Computed values

According to revTPSS, PtHg2 [P4/mmm, no. 123] has a longitudinal speed of sound of 3.17 km/s, a transverse speed of sound of 1.47 km/s and a Debye temperature of 172 K. As measured, PtHg2 (P4/mmm) has a Debye temperature of 167 K (tetragonal, 199Hg Mössbauer recoil-free fraction).
At the r2SCAN+rVV10 level, Th3P4-type La3Se4 shows a longitudinal speed of sound of 4.08 km/s, a transverse speed of sound of 2.05 km/s and a Debye temperature of 229 K. Experiment gives La3Se4 (I-43d) a Debye temperature of 201 K (calorimetric, low-temperature heat capacity).
According to GGA-PBEsol, Cs [Fm-3m, no. 225] has a longitudinal speed of sound of 1.23 km/s, a transverse speed of sound of 0.603 km/s and a Debye temperature of 40.1 K. In experiments on Cs (Im-3m), the longitudinal speed of sound is 1090 m/s (295 K) and the transverse speed of sound is 590 m/s (at 12 MHz). In experiments on Cs (phase not stated), the Debye temperature is 38 K (low-temperature limit, approximate).
According to vdW-DF2, TlGaTe2 [I4/mcm] has a longitudinal speed of sound of 2.33 km/s, a transverse speed of sound of 1.26 km/s and a Debye temperature of 124 K. In the lab, TlGaTe2 (I4/mcm) shows a Debye temperature of 155 K (TlSe type).
According to GGA-PBEsol, rock-salt NaBr [Fm-3m, no. 225] has a longitudinal speed of sound of 3.39 km/s, a transverse speed of sound of 1.93 km/s and a Debye temperature of 213 K. Measurements on NaBr (Fm-3m) find a longitudinal speed of sound of 3.28 km/s (at 298 K), a transverse speed of sound of 1.912 km/s (rock salt, 300 K, Hill average of single-crystal elastic constants, ultrasonic pulse) and a Debye temperature of 225 K (measured at about half the Debye temperature).
At the RPBE level, LaNiC2 [Amm2, no. 38] shows a longitudinal speed of sound of 5.85 km/s, a transverse speed of sound of 3.36 km/s and a Debye temperature of 454 K. Measurements on it find a Debye temperature of 445 K (orthorhombic Amm2, calorimetric, low-temperature specific heat).
At the r2SCAN+D4 level, Tl-2212 (Tl2Ba2CaCu2O8) shows a longitudinal speed of sound of 4.71 km/s, a transverse speed of sound of 2.62 km/s and a Debye temperature of 354 K. In experiments on Tl2Ba2CaCu2O8 (I4/mmm), the Debye temperature is 260 K (calorimetric).
At the vdW-DF-cx level, BaMn2P2 [I4/mmm, no. 139] shows a longitudinal speed of sound of 5.36 km/s, a transverse speed of sound of 3.01 km/s and a Debye temperature of 377 K. Experimentally, it has a Debye temperature of 348 K (ThCr2Si2-type tetragonal, single crystal, calorimetric, low-temperature heat capacity).
According to PBE+D3, C40 VSi2 [P6_422, no. 181] has a longitudinal speed of sound of 9.20 km/s, a transverse speed of sound of 5.80 km/s and a Debye temperature of 823 K. In the lab, it shows a longitudinal speed of sound of 8.76 km/s (by ultrasonic measurement), a transverse speed of sound of 5.54 km/s (by ultrasonic measurement) and a Debye temperature of 665 K (calorimetric, low-temperature specific heat).
At the r2SCAN+D4 level, A7 Sb shows a longitudinal speed of sound of 3.39 km/s, a transverse speed of sound of 2.06 km/s and a Debye temperature of 204 K. Experimentally, it has a longitudinal speed of sound of 3.4 km/s (solid, probably near melting point), a transverse speed of sound of 1.73 km/s (293 K) and a Debye temperature of 200 K (rhombohedral, 298 K, calorimetric).
At the vdW-DF3-opt2 level, Nb3Ir [Pm-3n] shows a longitudinal speed of sound of 5.67 km/s, a transverse speed of sound of 3.00 km/s and a Debye temperature of 385 K. Experimentally, it has a Debye temperature of 409 K (A15).
At the vdW-DF2 level, chalcopyrite ZnSnAs2 [I-42d] shows a longitudinal speed of sound of 3.93 km/s, a transverse speed of sound of 2.29 km/s and a Debye temperature of 244 K. In experiments on ZnSnAs2 (I-42d), the transverse speed of sound is 2.49 km/s and the Debye temperature is 271 K (chalcopyrite).
At the DFT-LDA level, hcp Dy shows a longitudinal speed of sound of 2.93 km/s, a transverse speed of sound of 1.66 km/s and a Debye temperature of 180 K. In experiments on it, the longitudinal speed of sound is 2.96 km/s (298 K), the transverse speed of sound is 1720 m/s, or 1.72 km/s and the Debye temperature is 155 K (calorimetric, fit at T near theta/2).
According to revPBE+D3, monoclinic GaTe has a longitudinal speed of sound of 3.11 km/s, a transverse speed of sound of 1.82 km/s and a Debye temperature of 187 K. In experiments on GaTe (C2/m), the Debye temperature is 158 K (monoclinic).
At the RPBE level, A15 V3Ir shows a longitudinal speed of sound of 6.13 km/s, a transverse speed of sound of 3.42 km/s and a Debye temperature of 469 K. As measured, V3Ir (Pm-3n) has a Debye temperature of 445 K (A15).
At the revPBE+D3 level, rock-salt ZrC shows a longitudinal speed of sound of 8.31 km/s, a transverse speed of sound of 5.08 km/s and a Debye temperature of 716 K. In experiments on it, the longitudinal speed of sound is 8.24 km/s (298 K) and the Debye temperature is 649 K (calorimetric, per gram-atom of alloy, low-temperature heat capacity).
According to optB88-vdW, L12 TiRh3 has a longitudinal speed of sound of 6.24 km/s, a transverse speed of sound of 3.51 km/s and a Debye temperature of 476 K. As measured, it has a Debye temperature of 526 K (calorimetric).
According to BEEF-vdW, chalcopyrite ZnGeAs2 has a longitudinal speed of sound of 4.55 km/s, a transverse speed of sound of 2.69 km/s and a Debye temperature of 305 K. Experimentally, ZnGeAs2 (I-42d) has a transverse speed of sound of 2.73 km/s and a Debye temperature of 263 K (from elastic constants).
At the vdW-DF3-opt2 level, sanmartinite (ZnWO4) shows a longitudinal speed of sound of 5.35 km/s, a transverse speed of sound of 2.62 km/s and a Debye temperature of 390 K.
At the OFR2 level, ε-FeSi shows a longitudinal speed of sound of 8.32 km/s, a transverse speed of sound of 4.93 km/s and a Debye temperature of 737 K. Experimentally, it has a Debye temperature of 680 K (single crystal, from elastic constants, from measured low-temperature elastic constants).
At the RPBE level, heazlewoodite (Ni3S2) shows a longitudinal speed of sound of 5.62 km/s, a transverse speed of sound of 2.99 km/s and a Debye temperature of 413 K.
According to r2SCAN meta-GGA, Nb2CAs MAX phase has a longitudinal speed of sound of 7.03 km/s, a transverse speed of sound of 4.06 km/s and a Debye temperature of 549 K. Experiment gives it a Debye temperature of 520 K (211 MAX phase, calorimetric).
At the GGA-PBEsol level, Ba4Cu3Ge20 [Pm-3n] shows a longitudinal speed of sound of 4.11 km/s, a transverse speed of sound of 2.15 km/s and a Debye temperature of 254 K. As measured, it has a Debye temperature of 258 K (clathrate, single crystal, single-crystal X-ray diffraction).
According to r2SCAN+D4, cubic CdF2 has a longitudinal speed of sound of 5.02 km/s, a transverse speed of sound of 2.34 km/s and a Debye temperature of 329 K. As measured, CdF2 (Fm-3m) has a longitudinal speed of sound of 4.829 km/s (fluorite, 295 K, Hill average of single-crystal constants, ultrasonic pulse), a transverse speed of sound of 2.26 km/s (fluorite, 295 K, Hill average of single-crystal constants, ultrasonic pulse) and a Debye temperature of 317 K (CaF2 type, 298 K, diffraction, X-ray Debye-Waller factors).
According to r2SCAN+D3, C15 HfZn2 [Fd-3m, no. 227] has a longitudinal speed of sound of 4.67 km/s, a transverse speed of sound of 2.74 km/s and a Debye temperature of 360 K. Experiment gives HfZn2 (Fd-3m) a Debye temperature of 289 K (calorimetric, low-temperature thermal measurement).
According to BEEF-vdW, hcp Y has a longitudinal speed of sound of 4.07 km/s, a transverse speed of sound of 2.33 km/s and a Debye temperature of 240 K. In the lab, it shows a longitudinal speed of sound of 4.1 km/s (293 K), a transverse speed of sound of 2.4 km/s and a Debye temperature of 256 K (low temperature).
At the r2SCAN meta-GGA level, orpiment (As2S3) [P21/c] shows a longitudinal speed of sound of 2.81 km/s, a transverse speed of sound of 1.63 km/s and a Debye temperature of 156 K. Experiment gives As2S3 (amorphous) a longitudinal speed of sound of 2.6 km/s (298 K), a transverse speed of sound of 1.49 km/s (290 K) and a Debye temperature of 171 K (from elastic constants, sound velocities).
At the GGA-PBE level, grossular (Ca3Al2Si3O12) shows a longitudinal speed of sound of 8.96 km/s, a transverse speed of sound of 5.26 km/s and a Debye temperature of 787 K. In the lab, Ca3Al2Si3O12 (Ia-3d) shows a longitudinal speed of sound of 9.29 km/s (grossular garnet, 300 K, isotropic average from elastic moduli), a transverse speed of sound of 5.43 km/s (grossular, 298 K, Voigt-Reuss-Hill average) and a Debye temperature of 824 K (grossular garnet, 300 K).
At the r2SCAN meta-GGA level, CrSb2 [Pnnm] shows a longitudinal speed of sound of 4.28 km/s, a transverse speed of sound of 2.56 km/s and a Debye temperature of 293 K. When it is measured, the Debye temperature is 281 K (orthorhombic marcasite, single crystal, calorimetric, heat capacity).
At the r2SCAN meta-GGA level, SmCrO3 [Pnma, no. 62] shows a longitudinal speed of sound of 6.75 km/s, a transverse speed of sound of 3.70 km/s and a Debye temperature of 546 K.
At the optB88-vdW level, fcc Ni shows a longitudinal speed of sound of 6.01 km/s, a transverse speed of sound of 3.20 km/s and a Debye temperature of 476 K. In the lab, it shows a longitudinal speed of sound of 5777 m/s, or 5.777 km/s (fcc, polycrystal), a transverse speed of sound of 3 km/s (isotropic) and a Debye temperature of 456 K (bulk).
According to GGA-PBEsol, rock-salt RbF [Fm-3m] has a longitudinal speed of sound of 3.51 km/s, a transverse speed of sound of 1.92 km/s and a Debye temperature of 224 K. As measured, it has a longitudinal speed of sound of 3.42 km/s (rock salt, polycrystal), a transverse speed of sound of 1.828 km/s (rock salt, 295 K, Hill average of single-crystal constants, ultrasonic pulse) and a Debye temperature of 216 K (NaCl structure, 298 K, from Debye-Waller factors, X-ray/neutron diffraction or Mossbauer).